Calculated properties

ordered Hg0.4Zn0.6S0.4Te0.6 [Imm2], +1% uniaxial strain parallel to [100]
functional: HSE12+SOC
volume: 27.3 Å³ per atom

LuSc3Ti2Co6 [Cm]
functional: GGA-PBEsol
theoretical density: 7.365 g/cm^3
⟨dNN⟩: 2.551 Å
length of lattice vector a: 8.688 Å
cell length b: 6.053 Å
c-axis length: 6.863 Å
cell angle beta (conventional cell): 108.5 deg

SrSc2HfO6 [R3]
functional: GGA-PBEsol
calculated minimum vertical band gap: 4.625 eV

Rb2InBiI6 [R-3], -2.4% isotropic strain within the (11-20) plane
functional: GGA-PBEsol
energy relative to the unstrained structure: 2.718 meV per atom
mean in-plane normal stress in the tension-positive convention: -0.401 GPa

La2CCl [R-3m]
functional: r²SCAN
volume: 23.7 Å³ per atom
measured: volume = 23.54 Å³/atom (diffraction)

Mg2ZnI6 [C2/m]
functional: rVV10
volume: 34.1 Å³ per atom

ordered In0.625Ga0.375P [R3m]
functional: r²SCAN
ΔEf: -0.39 eV/atom

Mg2Si2GeO8 [C2]
functional: MACE-MPA-0+D3(BJ) (machine-learned potential)
compression modulus: 175 GPa

Mg2PtAuSb2 [P-4m2]
functional: TPSS
average DOS within approximately ±0.4 eV of the Fermi level: 0.229 states/eV per atom

RuCo2Ga [Fm-3m], in the FeCo2Ga lattice
functional: HSE
average DOS within approximately ±0.2 eV of the Fermi level: 0.233 states/eV per atom
spin polarisation of the electronic states near the Fermi level: 15.60 %
largest local spin magnetic moment μ_spin: 1.809 μB

HfCo2B2 [I4/mmm]
functional: HSE
ΔEf: -0.49 eV/atom

NaHS [P21/m], in the NaHSe lattice
functional: PET-OMat-S (machine-learned potential)
lowest q = 0 optical phonon frequency ν_opt (minus sign if imaginary): 69.40 cm⁻¹

Ga7As4Sb3 [R3m]
functional: HSE
calculated minimum vertical band gap: 0.170 eV

CsInS2 [I4/mcm]
functional: GGA-PBEsol
εs: 8.3

Sn2Pb2CGe3 [Pmm2]
functional: r²SCAN
calculated bandgap energy: 0.00 eV

TiMnRhGe [F-43m], -0.8% isotropic strain within the (001) plane
functional: TASK
calculated bandgap energy: 0.35 eV

Sr3MgCo2O6 [C2]
functional: r²SCAN
remark: not the ground state
highest Gamma-point phonon wavenumber of the calculated cell: 654.7 cm⁻¹
largest local spin magnetic moment μ_spin: 2.429 μB
mixing enthalpy with respect to P3121 SrMgO2 and P3121 SrCoO2: -4.131 meV per atom

SnSiO4 [Cmmm]
functional: GGA-PBEsol
lowest q = 0 optical phonon frequency ν_opt (minus sign if imaginary): 135.0 cm⁻¹
κl,avg (300 K): 30.73 W/m·K
mean phonon thermal conductivity κph at 300 K, excluding phonon-isotope scattering: 32.02 W/m·K

half-Heusler HfPtGe
functional: GGA-PBEsol
volume: 19.0 Å³ per atom

Y3CuZn3Si2 [P-62m]
functional: GGA-PBEsol
stiffness matrix element C33: 169.4 GPa
stiffness matrix element C44: 92.60 GPa
Poisson's ratio (Voigt–Reuss–Hill average): 0.228
speed of sound (longitudinal, polycrystalline): 5.500 km/s
polycrystalline shear wave velocity: 3.267 km/s
θD from elastic constants: 410.1 K

AgLaCoAl2 [P4/mmm], in the MgLaCoAl2 lattice
functional: HSE
calculated bandgap energy: 0.00 eV

SrPbBr4 [P2/m]
functional: vdW-DF3-opt2
calculated bandgap energy: 3.05 eV

Cu2TiAs2 [P-3m1]
functional: SG4
average DOS within approximately ±0.2 eV of the Fermi level: 0.256 states/eV per atom

Cu2MgSnS2Se2 [C2]
functional: SevenNet-l3i5 (machine-learned potential)
compression modulus: 59 GPa